Simulation summary

We ran PET-MAD-S 1.6 (machine-learned potential) on ordered Mg0.5Hg0.5S in R3m and found that its mean atomic volume is 24 Å^3/atom.
We ran PET-OMat-S (machine-learned potential) on Zr5SiN8 in R-3m and found that its mean atomic volume is 13 Å^3/atom.
Experiment gives unstrained AlAs (F-43m) a volume of 22.67 Å³/atom (diffraction). When zinc-blende AlAs in F-43m (+2.25% biaxial strain in the (001) plane) is calculated with PET-OMat-S (machine-learned potential), the mean atomic volume is 24 Å^3/atom.
We ran SevenNet-l3i5 (machine-learned potential) on TaNb5Mo6Al4 in C2 ((001) biaxial strain, ε = +2.4%) and found that its mean atomic volume is 17 Å^3/atom.
When Ca5Co3Ge4O16 in P-1 is calculated with PBE+U, the mean atomic volume is 14 Å^3/atom.
We ran optB88-vdW on SnWTe4 in P-6m2 and found that its mean atomic volume is 30 Å^3/atom.
When SrHfCu10 in P6/mmm (+1.5% biaxial strain in the (10-10) plane) is calculated with DFT-PBEsol, the mean atomic volume is 14 Å^3/atom.
When Sc2Ge2Te5 in P-3m1 (-2.25% biaxial strain in the (0001) plane) is calculated with rev-vdW-DF2, the mean atomic volume is 28 Å^3/atom.
When SCl in Aea2 is calculated with DFT (LDA) (remark: doubtful: it relaxed to a cell whose proportions differ from the given one's by over 8%), the mean atomic volume is 22 Å^3/atom.
Experiment gives unstrained TaNO (P21/c) a volume of 10.76 Å³/atom (diffraction). We ran PET-OMat-S (machine-learned potential) on β-TaNO in P21/c ((010) biaxial strain, ε = +0.8%) and found that its mean atomic volume is 11 Å^3/atom.
We ran DFT-PBEsol on CoNi4Si10 in I4/mmm (+0.5% biaxial strain in the (001) plane) and found that its mean atomic volume is 13 Å^3/atom.
We ran DFT-r2SCAN on ordered Cd0.5Zn0.5O in Cmmm and found that its mean atomic volume is 15 Å^3/atom.
We ran PET-OMat-S (machine-learned potential) on IrCo3GeSi3 in R3 (at 5 GPa) and found that its mean atomic volume is 12 Å^3/atom.
We ran DFT (LDA) on ordered Ga0.75Al0.25Sb in R3m and found that its mean atomic volume is 28 Å^3/atom.
When GaBi in Pm-3m is calculated with DFT-PBE, the mean atomic volume is 27 Å^3/atom.
Experimentally, Ba2CuB2O6 (Pnma) at ambient pressure has a volume of 14.30 Å³/atom (diffraction). When Ba2CuB2O6 in R-3m (at p = 12 GPa) is calculated with DFT-PBE, the mean atomic volume is 12 Å^3/atom.
In the lab, PbSnO3 (Fd-3m) shows a volume of 15.39 Å³/atom (diffraction). When cubic perovskite PbSnO3 in Pm-3m is calculated with SCAN, the mean atomic volume is 13 Å^3/atom.
When Cu15Al4 in P4/mmm ((001) biaxial strain, ε = +1.5%) is calculated with EAM (force field), the mean atomic volume is 12 Å^3/atom.
When CoNiB2 in P21/m (under uniaxial strain of -2.4% in the [001] direction) is calculated with DFT-PBEsol, the mean atomic volume is 8 Å^3/atom.
We ran DFT-PBE on HfZrTi2Si4 in Pm ((001) biaxial strain, ε = +1%) and found that its mean atomic volume is 16 Å^3/atom.
When Ge3SnTi2O9 in P4/mmm is calculated with MACE-MPA-0 (machine-learned potential), the mean atomic volume is 12 Å^3/atom.
When MgZn4S4Se in R3m (under uniaxial strain of +3% in the [0001] direction) is calculated with DFT-PBE, the mean atomic volume is 22 Å^3/atom.
When ordered MgS0.5Se0.5 in P-4m2 is calculated with PET-OMAD-S (machine-learned potential), the mean atomic volume is 24 Å^3/atom.
We ran PBE+SOC on YLuAl2O6 in I-42m (at p = 10 GPa) and found that its mean atomic volume is 10 Å^3/atom.